DFT results

Calculations on pyrite-type NiS<sub>2</sub> (r2SCAN-optimized structure) with LC-ωPBE yield a calculated band gap of 7.00 eV. When NiS2 (Pa-3) is measured, the band gap is 0.5 eV (cubic pyrite, optical spectroscopy). With HSEsol, we obtain for Hg<sub>2</sub>SO<sub>4</sub> (space group P2/c, monoclinic) a volume of 16.6 Å³ per atom. Experiment gives it a volume of 16.59 Å³/atom (295 K, diffraction).